Calculated properties

Within DFT (r2SCAN), ScZr5Be2B10 [P2/m] is found to have a V/N of 10.7 Å³ per atom. Within DFT (r2SCAN), SrLa2C6 [P21/c] is found to have a V/N of 17.0 Å³ per atom. Within r2SCAN+rVV10, As2Se3 [P21] is found to have a V/N of 27.2 Å³ per atom. Experiment gives As2Se3 (P21/c) a volume of 25.93 Å³/atom (diffraction). Te8S [C2] was studied in DFT (r2SCAN), where its V/N equals 35.1 Å³ per atom. TlSbO2 [C2/c] was studied in DFT (r2SCAN), where its V/N equals 21.3 Å³ per atom. Within hybrid DFT (HSE06), Sc2Ga3O6H(OH) [P2/m] is found to have a V/N of 14.1 Å³ per atom. Within DFT (r2SCAN), CuSi2O5 [Pnnm] is found to have a V/N of 13.6 Å³ per atom. Ba2AuSn16 [C2/m] was studied in DFT (r2SCAN), where its V/N equals 36.7 Å³ per atom. Within hybrid DFT (HSE06), BaBi3Ge3As5O24 [P3] is found to have a V/N of 12.3 Å³ per atom. Within HSE06+D3, Sb2SiTe4 [R-3m] is found to have a V/N of 28.1 Å³ per atom. cubic antiperovskite Sr3BiN was studied in DFT (r2SCAN), where its V/N equals 28.5 Å³ per atom. zinc-blende CdSe [F-43m] was studied in r2SCAN+rVV10, where its V/N equals 28.4 Å³ per atom. In experiments on CdSe (P63mc), the volume is 28.05 Å³/atom (diffraction).